With revPBE, we obtain for YB6 [Pm-3m] a formation energy of -0.40 eV per atom.
As measured, Cr2O3 (R-3c) has a volume of 9.64 Å³/atom (diffraction). With rev-vdW-DF2, we obtain for corundum-type Cr2O3 a volume of 9.5 Å³ per atom.
As measured, CdS (P63mc) has a = 4.16, c = 6.76 Å (wurtzite, 300 K). Calculations on wurtzite CdS [P63mc] with r²SCAN yield a lattice constant a of 4.164 Å and a lattice constant c of 6.766 Å.
Calculations on chalcopyrite CuGaTe2 [I-42d] with GGA-PBE yield a volume of 28.2 Å³ per atom.
With rev-vdW-DF2, we obtain for CaTaO2N [Pmc21] a formation energy of -2.59 eV per atom.
With r²SCAN, we obtain for Tl2Hg3Se4 [C2/c] a formation energy of -0.34 eV per atom.
In the lab, NiWO4 (P2/c) shows a = 4.599, c = 4.907 Å (monoclinic wolframite, diffraction, on the paper's own axes). With B3LYP, we obtain for NiWO4 [P2/c] a lattice constant a of 4.646 Å, a lattice constant b of 5.733 Å, a lattice constant c of 4.952 Å and a cell angle β of 90.07 degrees.
With MS2, we obtain for antiferroelectric KCN a theoretical least direct gap of 6.14 eV.
Measurements on HfC (Fm-3m) find a formation enthalpy of -55 kcal/mol (cubic face-centered). With GGA-PBEsol, we obtain for NaCl-type HfC a formation energy of -0.99 eV per atom.
In the lab, FeF2 (P42/mnm) shows a C11 of 126.5 GPa (1.5 K), a C12 of 98.72 GPa (1.5 K) and a C13 of 88.81 GPa (298 K). With vdW-DF3-opt2, we obtain for rutile FeF2 [P42/mnm] an isotropic shear modulus of 31.4 GPa, an isotropic Young's modulus of 85.6 GPa, an isotropic Poisson's ratio of 0.363, an elastic constant C11 of 117 GPa, an elastic constant C12 of 95.8 GPa and an elastic constant C13 of 88.1 GPa.
Calculations on NaSmP2S6 [P21/c] with HSEsol yield a lattice constant a of 11.621 Å, a lattice constant b of 7.293 Å, a lattice constant c of 10.980 Å and a cell angle β of 111.98 degrees.
When PbBr2 (Pnma) is measured, the band gap is 4.1 eV (8 K, two-photon excitation spectroscopy). Calculations on orthorhombic PbBr2 (r2SCAN+rVV10 optimized structure) with DD-r2SCANH with spin-orbit coupling yield a theoretical band gap of 3.94 eV.
When PbBiO2Cl (Cmcm) is measured, the optical gap is 2.45 eV (at an unstated temperature, by diffuse reflectance, on a powder). Calculations on PbBiO2Cl [Cmcm] with r2SCAN+D3 yield a theoretical least direct gap of 2.53 eV.
When KCl (Fm-3m) is measured, the formation enthalpy is -436.5 kJ/mol (298 K). With LAK, we obtain for rock-salt KCl [Fm-3m] a formation energy of -2.33 eV per atom.
As measured, CsYTe3O8 (R-3) has a = 7.377, c = 28.933 Å (298 K, diffraction). With vdW-DF-cx, we obtain for CsYTe3O8 [R-3] a lattice constant a of 7.298 Å and a lattice constant c of 28.860 Å.
Experimentally, Mn2Mo3O8 (P63mc) has an ordered moment of 4.3 μB (for Mn, 4.2 K, neutron powder diffraction). Calculations on Mn2Mo3O8 [P63mc] with GGA-PBEsol yield a spin moment of Mn of 3.81 μB and a spin moment of Mo of 0.01 μB.